{"compound": "Zr6CdAg", "space_group": "Pm-3", "method": "r2SCAN", "density of electronic states g(E) within roughly 0.2 eV on either side of the Fermi level [states/eV per atom]": 1.086}
{"compound": "In2TiZn", "space_group": "P4/mmm", "system": "in the unit cell of ScZnIn2", "method": "HISS", "density of electronic states g(E) within roughly 0.2 eV on either side of the Fermi level [states/eV per atom]": 0.275}
{"compound": "AgAuInPd", "space_group": "Pmmm", "method": "LDA", "density of electronic states g(E) within roughly 0.2 eV on either side of the Fermi level [states/eV per atom]": 0.412, "Fermi velocity averaged over the Fermi surface [10⁵ m/s]": 7.555}
{"compound": "As4CdWZn2", "space_group": "I-42m", "system": "in the unit cell of MgZn2WAs4", "method": "HSE06", "density of electronic states g(E) within roughly 0.2 eV on either side of the Fermi level [states/eV per atom]": 0.064}
{"compound": "AuIn", "space_group": "P6_3/mmc", "method": "PBEsol", "density of electronic states g(E) within roughly 0.2 eV on either side of the Fermi level [states/eV per atom]": 0.428, "Fermi velocity averaged over the Fermi surface [10⁵ m/s]": 9.949}
{"compound": "NiPt", "space_group": "R-3m", "system": "+1% isotropic strain within the (11-20) plane", "method": "LDA+SOC", "density of electronic states g(E) within roughly 0.2 eV on either side of the Fermi level [states/eV per atom]": 1.655, "maximum spin magnetic moment on a single atom [μ_B]": 0.700, "highest atom-resolved orbital moment mL in absolute value [μ_B]": 0.068, "lab value": "unstrained Ni0.5Pt0.5 (alloy, Fm-3m): ordered moment = 0.28 μB (for Ni, magnetic diffuse neutron scattering)"}
{"compound": "Ge6PbSi", "space_group": "P3m1", "method": "r2SCAN", "density of electronic states g(E) within roughly 0.2 eV on either side of the Fermi level [states/eV per atom]": 0.113}
{"compound": "Ga3La4Ni", "space_group": "Pmm2", "method": "r2SCAN+rVV10", "density of electronic states g(E) within roughly 0.2 eV on either side of the Fermi level [states/eV per atom]": 0.859}
{"compound": "Ca2AgZn3", "space_group": "R-3m", "method": "r2SCAN-L", "density of electronic states g(E) within roughly 0.2 eV on either side of the Fermi level [states/eV per atom]": 0.506}
{"compound": "IrMgTiZn", "space_group": "F-43m", "method": "WC", "density of electronic states g(E) within roughly 0.2 eV on either side of the Fermi level [states/eV per atom]": 0.772, "Fermi velocity averaged over the Fermi surface [10⁵ m/s]": 3.121}
{"compound": "BHfNNb", "space_group": "R3m", "method": "HSE12", "density of electronic states g(E) within roughly 0.2 eV on either side of the Fermi level [states/eV per atom]": 0.277, "Fermi velocity averaged over the Fermi surface [10⁵ m/s]": 7.372}
{"compound": "Hf3Ru2Au", "space_group": "P4/mmm", "method": "PBEsol", "density of electronic states g(E) within roughly 0.2 eV on either side of the Fermi level [states/eV per atom]": 0.521, "Hill shear modulus [GPa]": 70.69, "VRH Young's modulus [GPa]": 188.6, "C11 [GPa]": 313.9, "C12 [GPa]": 110.1, "C13 [GPa]": 150.8}
{"compound": "HfNYZr2", "space_group": "P4/mmm", "method": "r2SCAN", "density of electronic states g(E) within roughly 0.2 eV on either side of the Fermi level [states/eV per atom]": 0.937, "Drude ħω_p (rms average over x, y and z) [eV]": 3.895, "Drude plasma frequency for light polarized in the basal plane [eV]": 4.066, "c-axis unscreened plasma energy [eV]": 3.529, "⟨ρλ⟩ (orientational average) [10⁻¹⁶ Ω m²]": 11.77, "ρλ figure of merit for basal-plane transport [10⁻¹⁶ Ω m²]": 10.61}
{"compound": "indium(II) telluride", "space_group": "Fm-3m", "system": "(111) biaxial strain, ε∥ = +2.4%, ε⊥ = 0", "method": "LDA", "density of electronic states g(E) within roughly 0.2 eV on either side of the Fermi level [states/eV per atom]": 0.468, "Fermi velocity averaged over the Fermi surface [10⁵ m/s]": 9.959, "E_strain [meV per atom]": 10.06, "⟨σ∥⟩ (tension positive) [GPa]": 2.524}
{"compound": "Ni5Ta", "space_group": "F-43m", "system": "-2.4% axial strain in the [111] direction", "method": "r2SCAN", "density of electronic states g(E) within roughly 0.2 eV on either side of the Fermi level [states/eV per atom]": 0.682, "E_strain [meV per atom]": 6.948, "uniaxial normal stress (compression negative) [GPa]": -8.148}
{"compound": "Mo2TaW", "space_group": "C2/m", "method": "BEEF-vdW", "density of electronic states g(E) within roughly 0.2 eV on either side of the Fermi level [states/eV per atom]": 0.420, "Fermi velocity averaged over the Fermi surface [10⁵ m/s]": 7.256}
{"compound": "AgAu2Zn", "space_group": "P4/mmm", "system": "at 6 GPa", "method": "MS-B86bl", "density of electronic states g(E) within roughly 0.2 eV on either side of the Fermi level [states/eV per atom]": 0.279, "Fermi velocity averaged over the Fermi surface [10⁵ m/s]": 9.993}
{"compound": "TaWGe2Si2", "space_group": "C2/m", "method": "r2SCAN", "density of electronic states g(E) within roughly 0.2 eV on either side of the Fermi level [states/eV per atom]": 0.243, "Drude ħω_p (rms average over x, y and z) [eV]": 4.372, "⟨ρλ⟩ (orientational average) [10⁻¹⁶ Ω m²]": 17.70}
{"compound": "CaAg2In", "space_group": "Fm-3m", "method": "PBEsol", "density of electronic states g(E) within roughly 0.2 eV on either side of the Fermi level [states/eV per atom]": 0.432, "Fermi velocity averaged over the Fermi surface [10⁵ m/s]": 8.137}
{"compound": "B2 InLa", "method": "r2SCAN+D3(BJ)", "density of electronic states g(E) within roughly 0.2 eV on either side of the Fermi level [states/eV per atom]": 0.459, "Fermi velocity averaged over the Fermi surface [10⁵ m/s]": 4.116, "Drude ħω_p (rms average over x, y and z) [eV]": 3.195, "⟨ρλ⟩ (orientational average) [10⁻¹⁶ Ω m²]": 32.57}
{"compound": "AgCu5", "space_group": "P4/mmm", "system": "at 5 GPa", "method": "LDA", "density of electronic states g(E) within roughly 0.2 eV on either side of the Fermi level [states/eV per atom]": 0.295}
{"compound": "Co2HfSi2", "space_group": "I4/mmm", "method": "LDA (VWN)", "density of electronic states g(E) within roughly 0.2 eV on either side of the Fermi level [states/eV per atom]": 0.528}
{"compound": "Ru3Rh2Ag", "space_group": "P3m1", "method": "LDA (VWN)", "density of electronic states g(E) within roughly 0.2 eV on either side of the Fermi level [states/eV per atom]": 1.093}
{"compound": "AsGa4N3", "space_group": "P3m1", "system": "(10-10) biaxial strain, ε∥ = +3%, ε⊥ = 0", "method": "r2SCAN+D3(BJ)-ATM", "density of electronic states g(E) within roughly 0.2 eV on either side of the Fermi level [states/eV per atom]": 0.094, "⟨σ∥⟩ (tension positive) [GPa]": 8.661}
{"compound": "ordered YAs0.75Sb0.25", "space_group": "Cmmm", "method": "HSE06", "density of electronic states g(E) within roughly 0.2 eV on either side of the Fermi level [states/eV per atom]": 0.068, "Hill shear modulus [GPa]": 51.81, "VRH Young's modulus [GPa]": 126.6, "polycrystalline Poisson's ratio ν (Hill average)": 0.222, "aggregate compressional wave velocity VP [km/s]": 5.067, "polycrystalline shear wave velocity [km/s]": 3.030}
{"compound": "Pt3Ta", "space_group": "Pm-3m", "method": "PBEsol", "density of electronic states g(E) within roughly 0.2 eV on either side of the Fermi level [states/eV per atom]": 1.268, "Fermi velocity averaged over the Fermi surface [10⁵ m/s]": 2.487}
{"compound": "AgCLa2", "space_group": "R-3m", "method": "r2SCAN+SOC", "density of electronic states g(E) within roughly 0.2 eV on either side of the Fermi level [states/eV per atom]": 0.761, "Fermi velocity averaged over the Fermi surface [10⁵ m/s]": 3.051}
{"compound": "Al3Ni2Ta", "space_group": "P4/mmm", "method": "LDA", "density of electronic states g(E) within roughly 0.2 eV on either side of the Fermi level [states/eV per atom]": 0.386}
{"compound": "Au2Nb3", "space_group": "I4/mmm", "method": "r2SCAN", "density of electronic states g(E) within roughly 0.2 eV on either side of the Fermi level [states/eV per atom]": 0.652}
{"compound": "MgAg2Cu", "space_group": "I4/mmm", "system": "-1.2% biaxial strain in the (110) plane", "method": "PBEsol", "density of electronic states g(E) within roughly 0.2 eV on either side of the Fermi level [states/eV per atom]": 0.293, "Fermi velocity averaged over the Fermi surface [10⁵ m/s]": 12.02, "E_strain [meV per atom]": 2.050, "⟨σ∥⟩ (tension positive) [GPa]": -1.819}
{"compound": "In2AlGaN3Sb", "space_group": "Cm", "system": "on the lattice of In2AlGaN3As", "method": "HSE06", "density of electronic states g(E) within roughly 0.2 eV on either side of the Fermi level [states/eV per atom]": 0.144}
{"compound": "OTi6", "space_group": "P-31m", "system": "+2% axial strain in the [11-20] direction", "method": "optB86b-vdW", "density of electronic states g(E) within roughly 0.2 eV on either side of the Fermi level [states/eV per atom]": 0.819}